We ran PBE on CdMnTe2 in P-3m1 (remark: not the ground state) and found that its E$_{form}$ is -0.16 eV atom⁻¹. We ran PBE on ZrO2 in Pnma and found that its calculated E$_g$ (direct) is 4.059 eV. Experiment gives ZrO2 (monoclinic, P21/c) a smallest direct gap of 5.3 eV (electron energy loss spectroscopy). When MoZrN$_2$ in R$\bar{3}$m is calculated with MACE-MPA-0 (machine-learned potential), the stiffness matrix element C44 is 125.5 GPa, the Poisson's ratio (Voigt–Reuss–Hill average) is 0.360, the isotropic aggregate V$_P$ is 6.339 km s⁻¹, the polycrystalline transverse sound velocity is 2.966 km s⁻¹ and the Debye characteristic temperature from elastic data is 442.9 K. We ran r²SCAN+rVV10 on Mn$_2$AsCl in P3m1 (remark: not the ground state) and found that its electronic DOS in a window of about ±0.2 eV centered on the Fermi energy is 0.567 states/eV per atom, its mean Fermi speed is 1.930 10⁵ m/s, its spin polarisation in the vicinity of the Fermi level is -70.00 % and its max. atomic spin moment m$_s$ is 4.354 Bohr magnetons. When V2SSe2Te in P3m1 is calculated with r2SCAN, the electronic DOS in a window of about ±0.2 eV centered on the Fermi energy is 0.281 states/eV per atom, the spin polarisation in the vicinity of the Fermi level is -52.47 % and the max. atomic spin moment m$_s$ is 0.998 Bohr magnetons. We ran SevenNet-l3i5 (machine-learned potential) on a 2D sheet of SnVSe$_4$ (uniaxial strain of +1% in the sheet plane, transverse to the shortest primitive vector, no Poisson relaxation) and found that its strain energy per atom is 0.569 meV/atom and its in-plane uniaxial stress (+ tensile, − compressive) is 0.453 N/m. When In6P5As in Cm (-2% uniaxial strain along [001]) is calculated with PBEsol, the unit cell dimension a is 7.213 Å, the lattice parameter b is 12.62 Å, the cell length c is 7.084 Å, the mass per unit volume is 4.988 g cm⁻³, the mean nearest-neighbour distance is 2.536 Å and the shortest As–neighbor distance in the first coordination shell is 2.596 Å. We ran AM05 on Bi$_2$Cu$_3$Ag$_3$ in Pmm2 and found that its average volume per atom is 18.2 A^3/atom. We ran PBE on Ru3Co2Al5 in C2/m and found that its average nearest-neighbor distance at the 8-coordinate Ru site is 2.559 Å. We ran PBEsol on GeSi$_5$ in P3m1 and found that its calculated E$_g$ (direct) is 1.376 eV. When ordered Hf$_{0.75}$Zr$_{0.25}$O$_2$ in Cmmm (under an applied pressure of 15 GPa) is calculated with PBEsol (remark: doubtful), the electron effective mass is 0.81 m_0. When NiO$_2$ in R$\bar{3}$m is calculated with LDA, the hole effective mass (harmonic mean over directions) is 3.685 m_0. We ran PBE on RbCl in P63/mmc and found that its lowest q = 0 optical phonon frequency ν$_{opt}$ (minus sign if imaginary) is 42.34 cm-1. We ran PBE on In$_2$NiCo$_3$ in Amm2 and found that its electronic DOS in a window of about ±0.2 eV centered on the Fermi energy is 1.314 states/eV per atom, its spin polarisation in the vicinity of the Fermi level is -65.72 % and its max. atomic spin moment m$_s$ is 1.480 Bohr magnetons. We ran EDIP (force field) on 27R-SiC (-0.8% strain applied along the [1$\bar{1}$00] axis) and found that its strain energy per atom is 0.805 meV/atom and its longitudinal stress in uniaxial tension (+) or compression (−) is -3.103 GPa. We ran SCAN on AlB$_3$N$_4$ in P$\bar{4}$m2 and found that its hole effective mass (harmonic mean over directions) is 0.831 m_0.